DFT results

According to LDA, TiSSe (P63mc) (remark: doubtful: it includes the strain energy of another functional's geometry) has a formation energy of -1.30 eV per atom.
At the PBE level, Mg3Cd3S3TeSe2 (No. 157) shows a density of 3.985 g/cm³, a mean distance to the nearest neighbour of 2.541 Å, a lattice constant a of 7.418 Å, a lattice constant c of 6.924 Å, a mean distance from Te to its 4 nearest neighbours of 2.791 Å and a mean distance from Se to its 4 nearest neighbours of 2.602 Å.
According to LDA, NaScNCl (R3m) has a theoretical widest gap near the Fermi level of 3.353 eV and a theoretical gap between filled and empty levels of 3.353 eV.
At the PET-OMat-S (machine-learned potential) level, a (100)-oriented surface of AgCu2Sn (No. 40) (8.9 Å thick layer) shows a surface energy of 0.77 J/m².
At the optB86b-vdW level, InSb (Pmmn) shows a theoretical band gap of 0.00 eV. When InSb (zincblende, F-43m) is measured, the band gap is 0.18 eV (298 K).
According to r2SCAN+rVV10, a (100)-oriented surface of Nb3B2 (No. 127) (12.4 Å thick layer) has a theoretical band gap of 0.00 eV. Experimentally, bulk Nb3B2 (P4/mbm) has a band gap of 0 eV (metallic, no gap).
According to revPBE, YSc2AlN4 (No. 119) (remark: doubtful: it includes the strain energy of another functional's geometry) has an energy of mixing from YSc3N4 and YAl3N4 in the I4/mmm structure of 69.39 meV/atom.
According to PBE+D3(BJ), a (100)-oriented surface of Ga2AlAsSb2 (No. 44) (8.6 Å thick layer) has an electron affinity of 4.14 eV.
According to PBE0, ordered Si0.5Ge0.5O2 (No. 65) (in-plane biaxial strain of -2.25%, (001)-oriented, i.e. {001} in the tetragonal setting) has a theoretical widest gap near the Fermi level of 6.245 eV and a theoretical gap between filled and empty levels of 6.245 eV.
At the HSE06 level, the (100) surface of tetragonal SrTiO3 (I4/mcm) (8.2 Å film) shows a theoretical band gap of 4.02 eV. Measurements on bulk SrTiO3 (perovskite, I4/mcm) find a band gap of 3.22 eV (single crystal, 8 K, photoluminescence).
At the r2SCAN level, a (110)-oriented surface of strontium hexaboride (No. 221) (5.9 Å thick layer) shows a mean distance to the nearest neighbour of 1.855 Å, a distance between the film's outermost nuclei of 4.629 Å and a shortest distance between two atoms of 1.625 Å.
At the r2SCAN level, a neutral H interstitial in W2SSeTe2 (P3m1) (24-atom cell, from the pure elements) (remark: doubtful: it includes the strain energy of another functional's geometry) shows a formation energy of 1.03 eV.
According to HSE06@PBE, a (110)-oriented surface of Na3Li3Cl4I2 (No. 10) (10.4 Å thick layer) has an electron affinity of 2.24 eV.
According to PBEsol, a film, in (110) orientation, of strontium telluride (about 9 Å thick, with lead in place of the outermost strontium) has an ionization potential of 5.08 eV.
According to PBEsol, a (11-20)-oriented surface of ordered AlP0.75As0.25 (No. 160) (7.8 Å thick layer) has a mean distance to the nearest neighbour of 2.349 Å, a distance between the film's outermost nuclei of 6.594 Å and a shortest distance between two atoms of 2.324 Å.
At the LDA level, the (001) surface of ZnWO4 (P2/c) (7.4 Å film) shows an ionization potential of 7.70 eV.